Calculated properties

hcp Ru (space group P63/mmc) (-2.4% biaxial strain in the (10-10) plane) was studied in EAM (force field), where its volume per atom equals 13 Å³ per atom. When unstrained Ru (P63/mmc) is measured, the volume is 13.57 Å³/atom (diffraction).

VGe2Sb (space group R3m) (+3.6% biaxial strain in the (0001) plane) was studied in DFT-PBEsol, where its calculated E_gap equals 0.0 eV.

Within MACE-MPA-0 (machine-learned potential), CoNi3Si8 (space group Cmmm) (+1% biaxial strain in the (001) plane, other dimensions held) is found to have an E_strained − E_unstrained of 3.134 meV/atom and a mean in-plane normal stress in the tension-positive convention of 3.627 GPa.

Within RPBE, CoVO4 (space group Cmmm, No. 65) (+1% biaxial strain in the (010) plane) is found to have an average DOS within approximately ±0.2 eV of the Fermi level of 0.501 states/eV per atom.

Within DFT (LDA), Mo (space group Im-3m, No. 229) is found to have a volume per atom of 15 Å³ per atom. Experiment gives it a volume of 15.57 Å³/atom (diffraction).

A nanosheet of Bi2S3 was studied in HSE06@PBE, where its calculated E_gap equals 1.7 eV.

Within DFT (r2SCAN), alpha-Ga4GeO8 (+4.5% shear strain between [010] and [001]) is found to have a calculated minimum direct energy gap of 2.958 eV.

ScInN2 (space group R-3m) (at 2 GPa) was studied in PET-MAD-S 1.6+D3(BJ) (machine-learned potential), where its lowest q = 0 optical phonon frequency ν_opt (minus sign if imaginary) equals 164.4 cm-1.

InBAs2 (space group P3m1, No. 156) was studied in DFT-PBE, where its formation energy from the elements equals 0.3 eV atom⁻¹.

VCo4Ge2 (space group P42/mnm) was studied in DFT-PBE, where its net spin moment equals 0.9 μB/atom.

Within DFT-PBEsol, LaN (space group Fm-3m, No. 225) (on the lattice of LaO) is found to have an average DOS within approximately ±0.2 eV of the Fermi level of 0.239 states/eV per atom, a Fermi-surface average of vF of 4.105 10⁵ m/s, a Voigt–Reuss–Hill shear modulus of 74.66 GPa, a Hill Young's modulus EH of 196.1 GPa, a stiffness matrix element C11 of 305.9 GPa and a stiffness matrix element C12 of 109.8 GPa.

rock-salt LaSb (space group Fm-3m, No. 225) (+1% biaxial strain in the (001) plane) was studied in DFT-PBE, where its volume per atom equals 36 Å³ per atom. Experimentally, unstrained LaSb (Fm-3m) has a volume of 34.17 Å³/atom (diffraction).

Within optB88-vdW, TiSi2O6 (space group C2) is found to have a calculated minimum direct energy gap of 4.165 eV.

rhombohedral K2Sn2O3 was studied in DFT-PBE, where its volume per atom equals 22 Å³ per atom. Measurements on K2Sn2O3 (R-3m) find a volume of 21.28 Å³/atom (diffraction).

Within rev-vdW-DF2, MnBr2 (space group C2/m, No. 12) is found to have a ρ of 4.535 g/cc, a mean nearest-neighbor separation of 2.673 angstrom, a lattice parameter a of 6.626 angstrom, a b lattice parameter of 3.821 angstrom, a unit cell dimension c of 6.212 angstrom and a β (conventional cell) of 90.22 °. Measurements on MnBr2 (CdI2 type, P-3m1) find a density of 4.385 g/cm³ (298 K, pycnometry in toluene).

Within PBEsol+SOC, a nanosheet of ordered Sn0.5Ge0.5Se (+4% biaxial strain in its plane) (remark: doubtful) is found to have an E_vac − E_VBM of 5.0 eV.

CeRu4P12 (space group Im-3) (at 8 GPa) was studied in DFT (LDA), where its volume per atom equals 14 Å³ per atom.

Co (space group Fm-3m) (spins ferromagnetic) was studied in RPBE, where its average DOS within approximately ±0.4 eV of the Fermi level equals 1.050 states/eV per atom, its degree of spin polarisation around EF equals -67.53 % and its maximum atom-resolved spin moment equals 1.637 μ_B. Experimentally, Co (cubic close-packed (fcc), nanocrystalline, Fm-3m) has an ordered moment of 1.8 μB (film, 21.6 nm, for Co, 300 K, SQUID magnetometry).

Within DFT-PBE, InAlN2 (space group P3m1) is found to have a calculated minimum direct energy gap of 1.104 eV. Experiment gives Al0.5In0.5N (alloy, wurtzite, P63mc) an optical gap of 2.56 eV (film, sputtered on sapphire, degenerate n-type 10^20-10^21 cm-3, Burstein-Moss shifted).

Within SevenNet-l3i5 (machine-learned potential), InGa2Al3P6 (space group Cm, No. 8) is found to have a volume per atom of 22 Å³ per atom.

Within DFT-PBE, Li2TaSbO6 (space group R3, No. 146) is found to have a calculated minimum direct energy gap of 3.402 eV.

Cs2S3 (space group Cmc21, No. 36) (+1.8% shear strain between [010] and [001]) was studied in r2SCAN+rVV10, where its effective mass of electrons equals 0.65 m_0.

HfSiC2 (space group P63mc, No. 186) was studied in DFT-PBEsol (remark: doubtful), where its mean clamped-ion dielectric constant equals 12.94.

Within PBE+D3, SnSe2 (space group Fd-3m, No. 227) (on the lattice of SnS2) (remark: doubtful) is found to have an average DOS within approximately ±0.4 eV of the Fermi level of 0.206 states/eV per atom.

Within vdW-DF, Ta2O5 (space group Pmmn) (+2.25% biaxial strain in the (001) plane, other dimensions held) is found to have a hole effective mass mh* harmonically averaged over directions of 2.294 m_0.

MnRhNiSn (space group F-43m, No. 216) was studied in DFT (r2SCAN), where its net spin moment equals 1.2 μB/atom. Experiment gives MnRhNiSn (L2_1 Heusler, Fm-3m) a saturation moment per atom of 1.01 μB.

TiVC2 (space group R-3m, No. 166) was studied in DFT (r2SCAN), where its volume per atom equals 9 Å³ per atom.

Li2Pd3TeO8 (space group R-3m, No. 166) was studied in DFT-PBE, where its volume per atom equals 12 Å³ per atom.

CoVOF5 (space group P31, No. 144) was studied in PBE+U, where its formation energy from the elements equals -2.6 eV atom⁻¹.

Within Tersoff (force field), Ge7Si5 (space group Cm, No. 8) (-1.2% biaxial strain in the (001) plane) is found to have a volume per atom of 21 Å³ per atom.

Within DFT (r2SCAN), HfMoN2 (space group P-3m1, No. 164) (+1.5% uniaxial strain along [1-100]) is found to have a lattice parameter a of 2.988 angstrom, a unit cell dimension c of 5.737 angstrom, a ρ of 11.43 g/cc, a mean nearest-neighbor separation of 2.234 angstrom, a minimum first-shell coordination distance d_min of N of 2.231 angstrom and a distance from nitrogen to the furthest atom in its first coordination sphere of 2.246 angstrom.

Mn6PtNi5 (space group P2/m, No. 10) (-2.4% biaxial strain in the (010) plane) was studied in DFT-PBE, where its net spin moment equals 2.2 μB/atom.